Calculated properties

- potassium lanthanum fluoride KLa₂F₇ in Cmmm: ωB97X computed minimum direct band gap 12.55 eV
- cadmium platinum oxide Cd₂PtO₄ in Pbam, on the lattice of Ca2PtO4: r²SCAN+rVV10 computed minimum direct band gap 0.846 eV
- Ga₃InPSb₂As in Pmm2, -3% uniaxial strain along [001]: DFT-PBEsol (remark: doubtful: the gap is so narrow that the bands may be crossed or inverted) computed minimum direct band gap 0.042 eV
- Zn₂Hg₃S₄Te in R3m, on the lattice of Cd3Zn2S4Te: DFT-HSE06 computed minimum direct band gap 0.558 eV
- ordered Ga₀.₄Al₀.₆N in R3m: GW (G₀W₀@r²SCAN) computed minimum direct band gap 4.516 eV; vs measured: Ga0.4Al0.6N (alloy, wurtzite, P63mc): band gap = 4.72 eV (film, 295 K, optical transmission)
- ordered Mg₀.₇₅Cd₀.₂₅O in Pmmm, +1.5% uniaxial strain along [100]: DFT-HSE06 computed minimum direct band gap 4.399 eV, total energy per atom referenced to zero strain 1.822 meV/atom, longitudinal stress in uniaxial tension (+) or compression (−) 3.707 GPa
- tetragonal potassium azide in I4/mcm, -1% uniaxial strain along [100]: GW (G₀W₀@HSE06) computed minimum direct band gap 7.757 eV
- ordered CdS₀.₅Te₀.₅ in R3m: DFT-HSE06 computed minimum direct band gap 0.815 eV
- Ba₄Sb₂O in I4mm, on the lattice of Sr4Sb2O: WC computed minimum direct band gap 0.200 eV
- Sc₂MgSeSTe₂ in P1: r²SCAN+SOC computed minimum direct band gap 1.863 eV
- boron nitride in Fmm2: GW (G₀W₀@HSE06) computed minimum direct band gap 6.925 eV; vs measured: BN (hexagonal (h-BN), P63/mmc): smallest direct gap = 6.45 eV (film, doped, 300 K, photocurrent excitation spectroscopy)
- zinc gallium scandium oxide Zn₂Ga₃ScO₈ in R3̄m, on the lattice of Zn2Ga3AlO8: DFT-HSE06 computed minimum direct band gap 4.890 eV